Au<sub>5</sub>Ni [P2/m, monoclinic] by MACE-MPA-0 (machine-learned potential) => volume 16.9 Å³ per atom
Fe7Pd9 [I4/mmm] by r2SCAN (remark: not the ground state) => volume 14.1 Å³ per atom
CMg<sub>2</sub>NTi<sub>4</sub> [P-3m1, trigonal] by PET-OMAD-S (machine-learned potential) => volume 14.6 Å³ per atom
Ge<sub>2</sub>N<sub>2</sub>O [Cmc2<sub>1</sub>, orthorhombic], +2% [010] uniaxial strain by PET-OMat-S (machine-learned potential) => volume 14.4 Å³ per atom [measured: unstrained Ge2N2O (Cmc21): volume = 13.68 Å³/atom (diffraction)]
Pb2Hg3ZnS6 [P3m1] by PBEsol => volume 27.0 Å³ per atom
Zr2TiS4Se2 [P3m1], +1% uniaxial strain along [11-20] by r2SCAN+D3(BJ) => volume 22.5 Å³ per atom
AcLi<sub>2</sub>NaP<sub>2</sub> [P-3m1, trigonal], +0.8% [0001] uniaxial strain by PBEsol => volume 19.9 Å³ per atom
Fe4CoSn2 [R-3m] by r2SCAN => volume 14.1 Å³ per atom
β-W, -1.5% [110] uniaxial strain by MS1 => volume 15.9 Å³ per atom [measured: unstrained W (Pm-3n): volume = 16.42 Å³/atom (diffraction)]
As<sub>3</sub>Ga<sub>2</sub>In<sub>2</sub>P [Cmm2, orthorhombic] by r2SCAN => volume 24.8 Å³ per atom
TeSe2 [P41212] by HSE06+D3(BJ) => volume 28.1 Å³ per atom
Co3Ni3Ge2Si4 [Pm], at 16 GPa by PET-OMAD-S (machine-learned potential) => volume 10.7 Å³ per atom